AcLuTe₃ (space group Cmcm, no. 63) by HSE06 => energy of formation -1.75 eV/atom
InAlN2 (space group R-3m), -0.8% biaxial strain in the (11-20) plane by PBEsol on HSE06 bands + spin-orbit coupling => electron mobility at 300 K (mean over directions) 1019 cm²/(V s), electron mobility at 300 K (in the strained plane, on average) 1034 cm²/(V s), electron mobility at 300 K (normal to the strained plane) 989.7 cm²/(V s), hole mobility at 300 K (mean over directions) 87.36 cm²/(V s), hole mobility at 300 K (in the strained plane, on average) 108.1 cm²/(V s), hole mobility at 300 K (normal to the strained plane) 45.85 cm²/(V s)
CN₃V₂W₂ (space group Pm, no. 6), constrained to the Nb₂V₂CN₃ lattice by HISS => calculated band gap 0.00 eV
chalcopyrite-type zinc tin antimonide, +1.5% equibiaxial strain in (110) by GAM => energy relative to the unstrained cell 3.112 meV/atom, mean in-plane stress, positive in tension 1.026 GPa
NSc₂Y (space group R3̄m, no. 166) by MACE-MPA-0 (machine-learned potential) => lowest optical phonon at the zone centre (negative if imaginary) 48.70 cm⁻¹
Ag₂PbS₄Zn (space group I4̄, no. 82) by LDA (remark: without LO-TO splitting) => top optical phonon 311 cm-1
BiCuSe₃Sr (space group P2₁/m, no. 11) by HSE06 => calculated smallest direct gap 1.552 eV
Mo₄NbW (space group Cmmm, no. 65) by PBEsol+DMFT => largest lasting moment of a d shell in the paramagnet 0.079 μB, largest instantaneous moment of a d shell 1.742 μB, mass enhancement of the quasiparticles 1.076
CsRhTe₂ (space group R3̄m, no. 166) by M06-HF => calculated smallest direct gap 5.519 eV
As₃Ga₅Se₃ (space group Pmm2, no. 25) by r2SCAN => hole mass (harmonic mean over directions) 0.665 m_e
GaAl2P2Sb (space group I-4m2), +2% biaxial strain in the (001) plane by MS2 => volume 23.5 Å³/atom
BiCl₆CsCu₂ (space group R3̄, no. 148), ε_[0001] = -1%, uniaxial by PBEsol => energy relative to the unstrained cell 0.072 meV/atom, uniaxial stress, positive in tension -0.064 GPa
Ta2WAl (space group P4/mmm) by PBEsol => resistivity times mean free path, ρλ (mean over directions) 15.51 10⁻¹⁶ Ω m², resistivity times mean free path, ρλ (in the basal plane) 13.57 10⁻¹⁶ Ω m², resistivity times mean free path, ρλ (along c) 21.73 10⁻¹⁶ Ω m², Poisson's ratio (Hill average) 0.307, longitudinal speed of sound in a polycrystal 4.783 km/s, transverse speed of sound in a polycrystal 2.522 km/s
Ge₃Rh₅ (space group Cmmm, no. 65) by HSE06 => energy of formation -0.63 eV/atom
dihafnium silicide (Hf₂Si) (space group I4/mcm, no. 140), ε_[110] = +2%, uniaxial by PBEsol => volume 18.4 Å³/atom
Al₂GeO₈Sc₂ (space group C2/m, no. 12) by AM05 (remark: doubtful: it includes the strain energy of another functional's geometry) => energy of mixing from Al4GeO8 and Sc4GeO8 in the C2/m structure 58.52 meV/atom
Al₃PtTa₂ (space group R3̄m, no. 166), constrained to the Ta₂CoAl₃ lattice by HSE06 => calculated band gap 0.00 eV
AlAs₂In₂Sb (space group I4̄m2, no. 119), at 6 GPa by HSE06 => calculated band gap 1.25 eV
IrNbPtRh (space group Pmmm, no. 47) by vdW-DF3-opt2 => volume 15.0 Å³/atom
cubic double perovskite strontium aluminum tantalate by PBEsol => volume 11.8 Å³/atom
Al₅N₂P₂Sb (space group R3m, no. 160), ε_[112̄0] = +2.25%, uniaxial by PET-OMat-S (machine-learned potential) (remark: without LO-TO splitting) => top optical phonon 697 cm-1
CrNY₂ (space group C2/m, no. 12) by MACE-MPA-0 (machine-learned potential) => volume 19.5 Å³/atom
As₅Ga₃In₂ (space group I4̄m2, no. 119) by r2SCAN (remark: without LO-TO splitting) => top optical phonon 264 cm-1; vs observed: In0.4Ga0.6As (alloy, F-43m): highest zone-centre phonon 260 cm⁻¹ (far-infrared reflectivity)
Si₂TiV₂Zr (space group I4mm, no. 107) by HSE06 => density of states within about 0.2 eV of the Fermi level 0.403 states/eV per atom
GaMnRu₂ (space group R3̄m, no. 166) by HSE06 => calculated band gap 0.00 eV
MgCdZn4S6 (space group Pmm2) by PBEsol => bulk modulus 72 GPa
AgPt₂Zr (space group I4/mmm, no. 139) by LAK => density of states within about 0.2 eV of the Fermi level 0.389 states/eV per atom, mean Fermi velocity 5.545 10⁵ m/s
Ge₄S₂SeTe (space group Cm, no. 8) by PBEsol (remark: without LO-TO splitting) => top optical phonon 256 cm-1
Ag₂SrZn₂Zr (space group P3̄m1, no. 164) by HSE06 => bulk modulus 57 GPa
F₆HgIn₂Mn (space group Fm3̄m, no. 225) by PBEsol+U (remark: doubtful) => lowest optical phonon at the zone centre (negative if imaginary) -100.1 cm⁻¹
GeSSeSr (space group P4/mmm, no. 123) by PET-MAD-S 1.6 (machine-learned potential) => elastic constant C44 23.72 GPa, Poisson's ratio (Hill average) 0.251, longitudinal speed of sound in a polycrystal 4.862 km/s, transverse speed of sound in a polycrystal 2.805 km/s, elastic Debye temperature 313.7 K
Sn2CrMoS8 (space group P3m1) by rVV10 (remark: not the ground state) => density of states within about 0.4 eV of the Fermi level 0.270 states/eV per atom, spin polarisation near the Fermi level 32.23 %, largest spin moment on one atom 2.285 μB